{"formula": "TeMoO6", "sg": "P4mm", "xc": "SevenNet-l3i5 (machine-learned potential)", "elastic constant C44 [GPa]": 59.31, "Poisson's ratio (Voigt–Reuss–Hill average)": 0.218, "longitudinal sound velocity vl (polycrystalline) [km/s]": 7.737, "polycrystalline transverse sound velocity [km/s]": 4.643, "θD from elastic constants [K]": 630.1}
{"formula": "hcp silver", "sg": "P63/mmc", "case": "+0.5% [0001] uniaxial strain", "xc": "LDA", "remark": "without LO-TO splitting", "highest-frequency Γ mode without LO–TO splitting [cm-1]": 184}
{"formula": "TiMoCN", "sg": "P3m1", "case": "-1% uniaxial strain along [0001]", "xc": "LDA", "mean density of states in a window of roughly ±0.2 eV centred on EF [states/eV per atom]": 0.868, "mean magnitude of the group velocity on the Fermi surface [10⁵ m/s]": 2.625}
{"formula": "LuAP (LuAlO3)", "sg": "R3m", "xc": "PBE", "unit-cell edge length a [Å]": 3.383, "c lattice constant [Å]": 17.70, "density [g cm⁻³]": 7.101, "nearest-neighbor distance averaged over all atoms [Å]": 1.946, "min. O–1NN distance [Å]": 1.854, "d_max from O to its first coordination shell [Å]": 1.956, "lab value": "LuAlO3 (perovskite, Pnma): density 8.34 g/cm³ (single crystal)"}
{"formula": "In5Al3N8", "sg": "P3m1", "xc": "MACE-MPA-0 (machine-learned potential)", "E_f [eV atom⁻¹]": -0.4}
{"formula": "quartz-type gallium arsenate", "xc": "r2SCAN+rVV10", "computed smallest valence-to-conduction band gap at the same k-point [eV]": 4.022}
{"formula": "B2 ruthenium aluminide", "xc": "MACE-MPA-0 (machine-learned potential)", "average volume per atom [Å^3/atom]": 14, "lab value": "volume 13.39 Å³/atom (diffraction)"}
{"formula": "Al2LuLaO6", "sg": "I-42m", "case": "+2% (001) biaxial strain", "xc": "r2SCAN", "out-of-plane strain ε⊥ for the (001) orientation [%]": -1.427}